Benchmark for C2H6N8O3Pb (P21/c)

### Volume
| source | value | notes |
|---|---|---|
| lab | 10.95 Å³/atom | 296 K, diffraction |
| r2SCAN+rVV10 | 10.33 Å³/atom | calculated |